LDA+U run on orthorhombic MgGe₃O₄ [Amm2] finished: calculated energy band gap = 1.18 eV
GW (G0W0@PBE) run on cubic thallium lead iodide (TlPbI₃) [Pm-3m], on the lattice of CsPbI3 finished: calculated energy band gap = 2.16 eV [experimental value: unstrained TlPbI3 (perovskite-like): band gap 2.3 eV]
PBE0@PBE run on orthorhombic Ba₂BiTaO₆ [Pmm2] finished: calculated energy band gap = 3.57 eV [experimental value: Ba2BiTaO6 (R-3): band gap 3.2 eV (film, 40 nm, optical absorption)]
DFT-LDA run on monoclinic YSc₄InN₆ [Cm] finished: calculated energy band gap = 0.36 eV
r2SCAN meta-GGA run on tetragonal ordered Al₀.₅Ga₀.₅N [P4/mmm] finished: calculated energy band gap = 1.75 eV
rev-vdW-DF2 run on monoclinic Sn₂Ge₂SSe₃ [Pm], at 1.5 GPa finished: calculated energy band gap = 0.41 eV
PBE+D3(BJ) run on orthorhombic CsCNS [Pnma] finished: calculated energy band gap = 4.25 eV
HSE06 hybrid DFT run on tetragonal LaLuAl₂O₆ [I-42m] finished: calculated energy band gap = 5.40 eV
HSE06@PBE run on orthorhombic tantalum pentoxide (Ta₂O₅) [Pmm2], +2% biaxial strain in the (001) plane finished: calculated energy band gap = 3.65 eV [experimental value: unstrained Ta2O5 (phase not stated): band gap 4.0 eV (approximate)]
HSE06 hybrid DFT run on monoclinic ordered InP₀.₅As₀.₅ [Cm] finished: calculated energy band gap = 0.60 eV
HSE06@PBE run on rhombohedral cesium hexafluorobismuthate (CsBiF₆) [R-3], +1% biaxial strain in the (0001) plane, other dimensions held finished: calculated energy band gap = 5.06 eV
DFT (PBEsol) run on trigonal In₅AlP₃As₃ [P3m1], +5.4% shear strain between [11-20] and [1-100] (remark: doubtful: the gap is so narrow that the bands may be crossed or inverted) finished: calculated energy band gap = 0.12 eV
WC run on trigonal InGaSbAs₃ [P3m1] finished: calculated energy band gap = 0.00 eV
PBE0@PBE run on trigonal Al₃P₂As [P3m1], -1.5% uniaxial strain along [1-100] finished: calculated energy band gap = 2.71 eV
DFT (PBEsol) run on hexagonal zinc telluride (ZnTe) [P6₄22] finished: calculated energy band gap = 0.24 eV [experimental value: ZnTe (F-43m): band gap 2.26 eV (298 K)]
LAK run on orthorhombic InSbS₄ [Cmmm], at 8 GPa finished: calculated energy band gap = 0.00 eV
DFT (PBEsol) run on hexagonal Ti₄ZnSiC₂ [P-6m2] finished: calculated energy band gap = 0.00 eV
DFT (PBE) run on bcc iron, -3.6% uniaxial strain along [001] finished: calculated energy band gap = 0.00 eV [experimental value: unstrained Fe (Im-3m): band gap 0 eV (a metal, no gap)]
DFT (PBE) run on trigonal Mg₂CdZn₃O₆ [P3m1] finished: calculated energy band gap = 1.18 eV
HSE06@PBE run on CdZnTe2 [P3m1] finished: calculated energy band gap = 1.59 eV
WC run on rhombohedral ordered PbS₀.₅Se₀.₅ [R-3m], started as Cm finished: calculated energy band gap = 0.30 eV [experimental value: PbS0.5Se0.5 (alloy, Fm-3m): band gap 0.33 eV (300 K)]
RPBE run on Ruddlesden–Popper Sr₃Ti₂O₇ finished: calculated energy band gap = 1.94 eV [experimental value: band gap 3.2 eV (layered perovskite)]
GLLB-SC run on tetragonal magnesium oxide (MgO) [P4₂/mnm] finished: calculated energy band gap = 7.06 eV [experimental value: MgO (Fm-3m): band gap 7.83 eV]
GW (G0W0@PBE) run on tetragonal NaMgAs [P4/nmm], -2.25% biaxial strain in the (001) plane finished: calculated energy band gap = 1.76 eV